post-perovskite MgGeO₃ was studied in HSE06, where its volume equals 9.1 Å3/atom. Experiment gives MgGeO3 (C2/c) a volume of 10.88 Å³/atom (293 K, diffraction).